Simulation summary

We ran r2SCAN on Ba2PtAu in Amm2 (under an applied pressure of 3 GPa) and found that its volume per atom is 30 Å3/atom.
When wurtzite AlN in P63mc (-1.6% biaxial strain in the (11-20) plane) is calculated with rMS-RPBEl, the strain-induced change in total energy is 6.999 meV per atom and the mean in-plane stress σ_∥ (positive = tensile) is -6.311 GPa.
We ran HSE12s on Rb2AuCl in P4/mmm and found that its theoretical minimum direct energy gap is 2.796 eV.
We ran LDA on Ga2AlPSb2 in I-4m2 (with the lattice vectors of Ga2AlAsSb2) and found that its density of electronic states g(E) within roughly 0.2 eV on either side of the Fermi level is 0.381 states/eV per atom.
We ran LDA on Mg3Sn3Zn2O8 in P4mm (remark: doubtful) and found that its hole effective mass (harmonic mean over directions) is 2.401 m0.
We ran SevenNet-l3i5 (machine-learned potential) on SrCd2As2O8 in R-3 and found that its E_form is -1.5 eV per atom.
We ran PBEsol on dicesium plutonium hexachloride in P-3m1 (+0.8% isotropic strain within the (11-20) plane) and found that its (11-20) out-of-plane strain is -0.476 %.
When Lu2Sc2InN5 in R3m is calculated with PET-OMat-S (machine-learned potential), the B_0 is 183 GPa.
When Nb2PdNiZn2In2 in P-4m2 is calculated with BEEF-vdW, the volume per atom is 17 Å3/atom.
When SnWSSe3 in P3m1 (on the lattice of TiWSSe3) is calculated with r²SCAN+rVV10, the density of electronic states g(E) within roughly 0.2 eV on either side of the Fermi level is 0.209 states/eV per atom.
We ran OFR2 on BaSr2Zn in P4/mmm and found that its volume per atom is 42 Å3/atom.
When Al4P2AsSb in Pmm2 is calculated with r2SCAN, the hole effective mass (harmonic mean over directions) is 0.365 m0.
We ran DD-r²SCANH on WSSe in P-6m2 (+3.6% shear, axes [1-100] and [0001]) and found that its theoretical band-gap energy is 1.4 eV. Experiment gives WSSe (P3m1) an optical gap of 1.89 eV (film, 1 layer, 4 K, reflectance contrast and photoluminescence).
When BaMgAl3 in I-4m2 is calculated with optB88-vdW, the theoretical band-gap energy is 0.0 eV.
When TaPt5 in C2/m ((001) in-plane biaxial strain of +3%, no out-of-plane cell relaxation) is calculated with PBEsol, the lowest zone-center optical phonon frequency (negative if imaginary) is 85.14 cm^-1.
We ran SevenNet-l3i5 (machine-learned potential) on ordered La2In2Se0.5S0.5 in C2/m and found that its G_H is 18.17 GPa, its modulus of elasticity (Hill average) is 48.24 GPa, its VRH Poisson's ratio is 0.328, its longitudinal sound velocity v_l (polycrystalline) is 3.338 km s⁻¹, its v_t (polycrystal) is 1.690 km s⁻¹ and its Debye temperature from elastic constants is 182.8 K.
We ran r²SCAN+D3(BJ) on Ba3SiS5 in I4/mcm and found that its hole effective mass (harmonic mean over directions) is 0.671 m0.
When ZrPtZnIn in Imm2 is calculated with r2SCAN, the theoretical band-gap energy is 0.0 eV.
We ran PET-OMat-S (machine-learned potential) on HfRu2Ga in P4/mmm and found that its G_H is 90.32 GPa, its modulus of elasticity (Hill average) is 234.7 GPa, its C11 is 296.4 GPa, its C12 is 146.8 GPa, its C13 is 134.4 GPa and its C33 is 331.6 GPa.
When MgScRh in P-62m is calculated with optB86b-vdW, the density of electronic states g(E) within roughly 0.2 eV on either side of the Fermi level is 0.635 states/eV per atom.
When Nb2VZn in P4/mmm is calculated with PBEsol, the volume per atom is 15 Å3/atom.
When MnOsAl in P4/nmm (-1% strain applied along the [100] axis) is calculated with LDA (VWN), the density of electronic states g(E) within roughly 0.2 eV on either side of the Fermi level is 0.897 states/eV per atom.
We ran r2SCAN on chalcopyrite cadmium tin arsenide (-0.5% isotropic strain within the (100) plane) and found that its c-axis length is 11.97 Å, its density is 5.599 g/cm^3, its average nearest-neighbour interatomic distance is 2.630 Å, its minimum distance from As to its nearest neighbors is 2.621 Å, its longest center-to-vertex distance in the As coordination polyhedron is 2.654 Å and its (100) out-of-plane strain is 0.561 %. Experimentally, unstrained CdSnAs2 (chalcopyrite, I-42d) has a = 6.094, c = 11.918 Å (x-ray diffraction) and a density of 5.72 g/cm³.
When ZrTiNiSi3 in Amm2 is calculated with r2SCAN, the a-axis lattice constant is 3.612 Å, the b is 3.725 Å, the c-axis length is 13.46 Å, the density is 5.174 g/cm^3 and the average nearest-neighbour interatomic distance is 2.531 Å.